Computed values

Within BLYP, LiOH (R3m) is found to have a volume of 8 Å³/atom. When LiOH (P4/nmm) is measured, the volume is 9.08 Å³/atom (diffraction).

Within HSE06, InAg$_6$V (#123) (remark: not the ground state) is found to have a volume of 18 Å³/atom.

MoMgN$_2$ (#156) (P3m1-ordered, unlike-pair fraction 25%) was studied in r2SCAN, where its volume equals 10 Å³/atom. As measured, MoMgN2 (P63/mmc) has a volume of 9.68 Å³/atom (298 K, diffraction).

Zn$_2$Be$_2$MgS$_5$ (#160) (R3m-ordered, unlike-pair fraction 20%) was studied in PBEsol, where its volume equals 18 Å³/atom.

Within r2SCAN, BiS2 (C2/m) (at 4 GPa) is found to have a volume of 22 Å³/atom.

Within r2SCAN, TaAs$_2$PO$_{10}$ (#69) (pressure: 8 GPa) is found to have a volume of 9 Å³/atom.

ErKS$_2$ (#194) was studied in PBEsol, where its volume equals 25 Å³/atom. Experimentally, ErKS2 (R-3m) has a volume of 25.17 Å³/atom (296 K, diffraction).

BiScO$_4$ (#65) ((010) biaxial strain, ε = +0.5%) was studied in HSE06, where its volume equals 13 Å³/atom.

Sn$_2$GaBa$_2$ (#36) was studied in PBEsol, where its volume equals 35 Å³/atom.

PtV$_3$B$_4$ (#47) was studied in PBEsol, where its volume equals 9 Å³/atom.

Within r2SCAN, Sn$_3$Ge$_{12}$Pb (#156) (+1% strain applied along the [11$\bar{2}$0] axis) is found to have a volume of 26 Å³/atom.

Within r2SCAN, In2Al3AsP4 (R3m) is found to have a volume of 23 Å³/atom.

18R-tin diselenide was studied in r2SCAN+D3(BJ), where its volume equals 26 Å³/atom. Measurements on SnSe2 (P-3m1) find a volume of 25.73 Å³/atom (diffraction).

Within PBEsol, AlGaPAs (#156) is found to have a volume of 22 Å³/atom.

AgYS2 (R3m) was studied in SCAN, where its volume equals 23 Å³/atom.

Ge3Sn8C (P3m1) (+1.5% biaxial strain in the (0001) plane) was studied in PBEsol, where its volume equals 29 Å³/atom.